First-principles data

rock-salt SrSe (space group Fm-3m, No. 225) by revPBE+D3 → isotropic shear modulus 29.4 GPa, isotropic Young's modulus 72.2 GPa, isotropic Poisson's ratio 0.229, elastic constant C11 111 GPa, elastic constant C12 11.1 GPa, elastic constant C13 11.1 GPa
B20 CoSi (space group P213, No. 198) by r2SCAN+D3 → isotropic shear modulus 139 GPa, isotropic Young's modulus 354 GPa, isotropic Poisson's ratio 0.270, elastic constant C11 440 GPa, elastic constant C12 165 GPa, elastic constant C13 165 GPa; vs experimental value: C11 = 345.3 GPa (single crystal, 300 K), C12 = 131.3 GPa (single crystal, 300 K)
tetragonal barium manganese phosphide (BaMn2P2) (space group I4/mmm, No. 139) by r2SCAN+D4 → isotropic shear modulus 37.7 GPa, isotropic Young's modulus 92.4 GPa, isotropic Poisson's ratio 0.226, elastic constant C11 128 GPa, elastic constant C12 15.4 GPa, elastic constant C13 32.0 GPa
antifluorite PbMg2 by HSE → isotropic shear modulus 31.5 GPa, isotropic Young's modulus 75.4 GPa, isotropic Poisson's ratio 0.198, elastic constant C11 77.7 GPa, elastic constant C12 23.5 GPa, elastic constant C13 23.5 GPa; vs experimental value: shear modulus = 28.4 GPa (Voigt average from measured stiffnesses), Young's modulus = 68.2 GPa, Poisson's ratio = 0.21, C11 = 71.7 GPa, C12 = 22.1 GPa
Rb2CuCl4 (space group Cmce) by HSE → isotropic shear modulus 6.65 GPa, isotropic Young's modulus 17.1 GPa, isotropic Poisson's ratio 0.289, elastic constant C11 37.4 GPa, elastic constant C12 9.8 GPa, elastic constant C13 10.9 GPa
spinel CdCr2Se4 (space group Fd-3m) by GGA-PBEsol → isotropic shear modulus 25.7 GPa, isotropic Young's modulus 69.2 GPa, isotropic Poisson's ratio 0.348, elastic constant C11 98.7 GPa, elastic constant C12 64.2 GPa, elastic constant C13 64.2 GPa
zinc-blende CdS (space group F-43m, No. 216) by r2SCAN+rVV10 → isotropic shear modulus 16.1 GPa, isotropic Young's modulus 44.4 GPa, isotropic Poisson's ratio 0.383, elastic constant C11 74.3 GPa, elastic constant C12 57.4 GPa, elastic constant C13 57.4 GPa; vs experimental value: CdS (P63mc): Young's modulus = 45 GPa; CdS (hexagonal, P63mc): shear modulus = 15 GPa (293 K, polycrystal average from single-crystal data), Poisson's ratio = 0.38 (293 K, polycrystal average from single-crystal data)
matlockite-type PbBrF by r2SCANh → isotropic shear modulus 17.5 GPa, isotropic Young's modulus 45.7 GPa, isotropic Poisson's ratio 0.304, elastic constant C11 79.0 GPa, elastic constant C12 39.4 GPa, elastic constant C13 32.4 GPa